{"compound": "CdSn5O6", "system": "sheet, +1.6% biaxial strain in its plane", "method": "r²SCAN", "remark": "doubtful", "E_vac − E_CBM [eV]": 3.1}
{"compound": "Zr2PtS6", "space_group": "P-3m1", "method": "r2SCAN+rVV10", "volume [Å3/atom]": 21}
{"compound": "C6H6F8O6", "space_group": "C2/c", "system": "at 1 gigapascals", "method": "r2SCAN+D3(BJ)", "volume [Å3/atom]": 9, "measured": "C6H6F8O6 (C2/c) at ambient pressure: volume 11.06 Å³/atom (293 K, diffraction)"}
{"compound": "LaCdIn5", "space_group": "P4/mmm", "method": "optB88-vdW", "min. optical phonon freq. at Γ (imag. as negative) [cm^-1]": 25.10}